{"formula": "MgCdHgSe3", "sg": "P3m1", "case": "neutral Hg-on-Mg antisite, 24-atom cell, from the pure elements", "xc": "r2SCAN", "formation energy [eV]": 2.48}
{"formula": "Sr2OS", "sg": "R-3m", "case": "(11-20) surface, 5.9 Å film", "xc": "PBE0@PBE", "ionization potential [eV]": 5.06}
{"formula": "trigonal GaAl2N3", "sg": "P3m1, no. 156", "case": "(11-20) surface, thickness t = 4.7 Å", "xc": "HSE06@PBE", "electron affinity [eV]": 3.50}
{"formula": "open-framework elemental silicon (Si24)", "case": "neutral silicon vacancy (Va_Si) (site 2 of 3), 36-atom host supercell, chemical potentials taken from the elemental phases", "xc": "MACE-MPA-0 (machine-learned potential)", "formation energy [eV]": 2.64}
{"formula": "NiAs-type chromium(II) telluride", "case": "(11-20) surface, thickness t = 4.0 Å", "xc": "MACE-MPA-0 (machine-learned potential)", "surface energy [J/m²]": 0.31}
{"formula": "trigonal GaAlNP", "sg": "P3m1, no. 156", "case": "(11-20) surface, thickness t = 8.6 Å", "xc": "MS2", "remark": "doubtful: it includes the strain energy of another functional's geometry", "surface energy [J/m²]": 0.35}
{"formula": "rhombohedral CdHgSTe", "sg": "R3m, no. 160", "case": "(11-20) surface, thickness t = 6.5 Å", "xc": "r2SCAN", "ionization potential [eV]": 5.61}
{"formula": "rhombohedral GaAlNAs", "sg": "R3m, no. 160", "case": "(11-20) surface, thickness t = 7.0 Å", "xc": "PBE", "ionization potential [eV]": 4.74}
{"formula": "monoclinic SnPb2CGe2", "sg": "C2, no. 5", "xc": "PET-OMAD-S (machine-learned potential)", "volume [Å³ per atom]": 25.7}
{"formula": "hexagonal InGaSSe", "sg": "P-6m2, no. 187", "xc": "PBEsol+D3(BJ)", "remark": "doubtful: it includes the strain energy of another functional's geometry", "formation energy [eV per atom]": -0.57}
{"formula": "GaS", "sg": "R-3m", "case": "Ge substituting for Ga, under +2.4% of biaxial strain in the (0001) plane, 1 in 14", "xc": "LDA", "calculated widest gap near the Fermi level [eV]": 0.484, "calculated gap between filled and empty levels [eV]": 0.000, "observed": "GaS (3-layer polytype, R-3m): band gap 2.55 eV (film, room-temperature photoluminescence)"}
{"formula": "HfTiN2Cl2", "sg": "P21/m", "case": "sheet, 1 layer", "xc": "HSE06", "calculated smallest direct gap [eV]": 2.199}
{"formula": "Ta3CrTe3Se5", "case": "freestanding sheet", "xc": "PBE", "net magnetic moment [μB per atom]": 0.10}
{"formula": "W6Mo", "sg": "R-3", "xc": "MS2", "density of states within about 0.2 eV of the Fermi level [states/eV per atom]": 0.444}
{"formula": "trigonal SrGe2 (strontium digermanide)", "sg": "P-3m1, no. 164", "case": "calcium substituting for strontium (Ca_Sr), substituted fraction x = 1/9", "xc": "r2SCAN", "calculated gap between filled and empty levels [eV]": 0.082}
{"formula": "perovskite-type LaRh3B", "case": "carbon substituting for boron (C_B), substituted fraction x = 1/8", "xc": "r2SCAN", "lattice constant a [Å]": 4.255, "mean distance from the doped site to its 6 nearest neighbours [Å]": 2.090, "change in volume per atom [%]": -0.234}